At the DFT (LDA) level, Hg2 Te3 Zn1 (11-20) (space group P3m1) (4.5 Å film) shows a calculated lowest direct bandgap of 1.485 eV.
According to HSE06+D3, a sheet of Hf4SSe6Te (space group Cm) (2 layers) has a calculated lowest direct bandgap of 0.912 eV.
At the hybrid DFT (HSE06) level, Au1 Na1 O2 (1 0 0) (space group Cmcm) (7.2 Å film) shows a calculated lowest direct bandgap of 3.261 eV.
At the hybrid DFT (HSE06) level, monoclinic ZrO2 (space group P21/c) shows a calculated lowest direct bandgap of 5.340 eV. Experimentally, ZrO2 (P21/c) has a smallest direct gap of 5.3 eV (monoclinic, electron energy loss spectroscopy).
According to hybrid DFT (HSE06), pyrite-type PtO2 has a calculated lowest direct bandgap of 1.541 eV.
At the r2SCAN-L level, Ga8 Se5 Te3 (space group Cm) shows a calculated lowest direct bandgap of 0.925 eV.
At the hybrid DFT (HSE06) level, Cl1 O2 Sb1 Sr1 (0 1 0) (space group P2_1/m) (4.2 Å film) shows a calculated lowest direct bandgap of 3.931 eV.
At the DFT (r2SCAN) level, CaAl2Si2-type BaMg2As2 (11-20) (6.7 Å film) shows a calculated lowest direct bandgap of 1.332 eV.
According to BEEF-vdW, Ba2 Hf1 Se4 (1 0 0) (space group I4/mmm) (12.8 Å film) has a calculated lowest direct bandgap of 1.017 eV.
According to HISS+SOC, S6 Sn2 Zr1 (space group P-31m) has a calculated lowest direct bandgap of 2.125 eV and a harmonic mean of the directional hole effective masses of 0.936 m_e.
According to DFT (PBEsol), the (100) surface of Si4CGe3 (space group I-42m) (13.1 Å film) (remark: doubtful: the gap is so narrow that the bands may be crossed or inverted) has a calculated lowest direct bandgap of 0.061 eV.
At the HISS level, the (010) surface of Rb2HOBr (space group P21/m) (4.4 Å film) shows a calculated lowest direct bandgap of 5.242 eV.
According to hybrid DFT (HSE06), Bi2 C1 Ti6 (1 0 1) (space group I4/mmm) (4.8 Å film) (remark: doubtful) has a calculated lowest direct bandgap of 0.497 eV.
At the hybrid DFT (HSE06) level, the (100) surface of ZnTa2O6 (space group Imm2) (5.6 Å film) shows a calculated lowest direct bandgap of 5.413 eV. When bulk ZnTa2O6 (Pbcn) is measured, the band gap is 4.36 eV.
At the hybrid DFT (HSE06) level, the (100) surface of MgCd2S2Se (space group Imm2) (6.2 Å film) shows a calculated lowest direct bandgap of 2.952 eV.
At the hybrid DFT (HSE06) level, Ba1 Nb2 O8 Sn1 (1 0 0) (space group C2/m) (13.5 Å film) shows a calculated lowest direct bandgap of 3.036 eV.
At the HISS level, ScAsTe (space group Pnma) shows a calculated lowest direct bandgap of 0.735 eV.
At the DFT (r2SCAN) level, double perovskite Ba2YNbO6 (1 1 0) (11.9 Å film) shows a calculated lowest direct bandgap of 2.958 eV. As measured, bulk Ba2YNbO6 (Fm-3m) has a band gap of 3.8 eV (powder, diffuse reflectance).
At the DFT (r2SCAN) level, the (001) surface of RbBeI3 (space group C2/m) (12.0 Å film) shows a calculated lowest direct bandgap of 4.759 eV.
According to WC, a film, in (10-10) orientation, of Au1 Ca1 Sb1 (about 8 Å thick) has a calculated lowest direct bandgap of 0.148 eV.
According to HSE03+SOC, Cd2 S2 Te1 Zn1 (11-20) (space group P3m1) (4.1 Å film) has a calculated lowest direct bandgap of 2.877 eV.
At the DFT (PBEsol) level, the (010) surface of In4HgSe3 (space group Pmn21) (8.0 Å film) shows a calculated lowest direct bandgap of 0.449 eV.
At the TASK level, alpha-NaAlH4 (1 0 1) (13.5 Å film) (remark: doubtful: the result may have an error that comes from the set-up or the analysis) shows a calculated lowest direct bandgap of 6.210 eV.
According to hybrid DFT (HSE06), I4 In2 Sr1 (1 0 0) (space group C2/m) (12.2 Å film) has a calculated lowest direct bandgap of 3.278 eV.